Simulation summary

We ran EAM (force field) on TaTiCo6 (Pmm2, no. 25) (+2% biaxial strain in the (001) plane, other dimensions held) and found that its energy relative to the unstrained cell is 11.99 meV/atom and its mean in-plane stress, positive in tension is 7.295 GPa.

We ran HSE06+D3 on β-TeO2 and found that its calculated band gap is 3.45 eV. Measurements on it find an optical gap of 3.7 eV (optical absorption).

We ran DFT-LDA on CoIrAgCu (Pmm2, no. 25) and found that its density of states within about 0.2 eV of the Fermi level is 1.255 states/eV per atom, its mean Fermi velocity is 2.569 10⁵ m/s, its spin polarisation near the Fermi level is -50.50 % and its largest spin moment on one atom is 1.439 μB.

We ran r2SCAN+D3(BJ) on Sc2GeCl2 (R-3m, no. 166) and found that its density is 3.481 g/cm³, its mean distance to the nearest neighbour is 2.651 Å, its lattice constant a is 3.768 Å, its lattice constant c is 27.16 Å and its mean distance from the Cl site to its 3 nearest neighbours is 2.645 Å.

We ran MACE-MPA-0 (machine-learned potential) on Pt2P (P4/mmm) and found that its energy of formation is -0.15 eV per atom.

When RbLiGeF6 (P312, no. 149) is calculated with DFT (PBEsol), the energy of formation is -2.78 eV per atom.

We ran DFT (PBEsol) on CuHSe (Ama2, no. 40) (remark: doubtful: the gap is so narrow that the bands may be inverted) and found that its mean electron mass is 0.13 electron masses.

When In2VF6 (C2/m, no. 12) (spins alternating (001) planes) is calculated with DFT (PBEsol), the density is 4.453 g/cm³ and the mean distance to the nearest neighbour is 1.988 Å.

When MgZrTe2 (P63/mmc, no. 194) (at 0.5 GPa) is calculated with HSE06 hybrid DFT (remark: doubtful), the mean electron mass is 0.14 electron masses.

When ZrTiAs2Se2 (C2/c, no. 15) is calculated with r2SCAN meta-GGA, the volume is 19.4 Å³ per atom.

When BaZnSi (P63/mmc, no. 194) is calculated with AM05, the density of states within about 0.2 eV of the Fermi level is 0.301 states/eV per atom.

When NaF5 (I41/amd, no. 141) (at 20 GPa) is calculated with revTPSS, the volume is 9.9 Å³ per atom.

We ran MACE-MPA-0 (machine-learned potential) on Co5Cu2Al7 (P4/mmm, no. 123) and found that its lowest optical phonon at the zone centre (negative if imaginary) is 66.88 cm⁻¹.

When FeZn3O4 (Amm2, no. 38) (spins up-up-down) is calculated with r2SCAN meta-GGA, the density of states within about 0.4 eV of the Fermi level is 0.170 states/eV per atom, the spin polarisation near the Fermi level is -20.14 %, the largest spin moment on one atom is 3.648 μB and the energy relative to the parallel start is 7.318 meV per Fe atom.

We ran SOGGA11 on keatite (SiO2) (+3.6% shear strain between [001] and [110]) (remark: doubtful) and found that its hole mass (harmonic mean over directions) is 3.566 m_e.

We ran DFT (PBEsol) on La3NbO7 (Pnma, no. 62) and found that its lowest optical phonon at the zone centre (negative if imaginary) is 29.98 cm⁻¹, its mean electronic relative permittivity is 5.037 and its long-wavelength refractive index (mean over directions) is 2.244.

We ran DFT (PBEsol) on PtAuBi2 (P-3m1, no. 164) (remark: without LO-TO splitting) and found that its top optical phonon is 159 cm⁻¹.

We ran DFT (PBEsol) on NbMnRuGa (F-43m, no. 216) (-1.5% biaxial strain in the (001) plane) and found that its volume is 13.6 Å³ per atom.

When Ti3AlN (Pm-3m, no. 221) (+2.4% uniaxial strain along [001]) is calculated with BLYP, the volume is 14.5 Å³ per atom.

We ran rev-vdW-DF2 on In4Al2N5Sb (P3m1, no. 156) and found that its density of states within about 0.4 eV of the Fermi level is 0.158 states/eV per atom.

When IrF2I2 (Cmmm, no. 65) is calculated with r2SCAN+rVV10, the volume is 20.0 Å³ per atom.

When NiSe2 (R-3m, no. 166) is calculated with r2SCAN+D3(BJ), the density of states within about 0.2 eV of the Fermi level is 0.512 states/eV per atom and the mean Fermi velocity is 3.876 10⁵ m/s.

When PtTeSe (Pmn21, no. 31) is calculated with DFT (PBEsol), the volume is 22.8 Å³ per atom.

When VCrFe4 (F-43m) is calculated with PET-OMat-S (machine-learned potential) (remark: without LO-TO splitting), the top optical phonon is 397 cm⁻¹.

When Co8Mn3FeGa4 (Pm-3m, no. 221) is calculated with DFT (PBEsol) (remark: without LO-TO splitting), the top optical phonon is 307 cm⁻¹.

When Rb2KNF6 (Fm-3m, no. 225) is calculated with DFT (PBEsol), the calculated smallest direct gap is 3.045 eV.

When Nb5B6 (Cmmm, no. 65) (-1% biaxial strain in the (001) plane) is calculated with r2SCAN meta-GGA, the volume is 10.7 Å³ per atom.

When SnCd4Te5 (R3m) is calculated with vdW-DF-C09, the mean electron mass is 0.14 electron masses.

We ran DFT (PBEsol) on BaPAs (P21/m, no. 11) and found that its calculated band gap is 0.00 eV.

We ran LAK on Ti2PtNiSi2 (R3m, no. 160) (+2.4% uniaxial strain along [11-20]) and found that its volume is 16.1 Å³ per atom.

When Pd3Al2Sn3 (R-3m, no. 166) is calculated with DFT (PBEsol) (remark: without LO-TO splitting), the top optical phonon is 365 cm⁻¹.

When AmI3 (P63/m, no. 176) is calculated with r2SCAN meta-GGA, the volume is 39.7 Å³ per atom.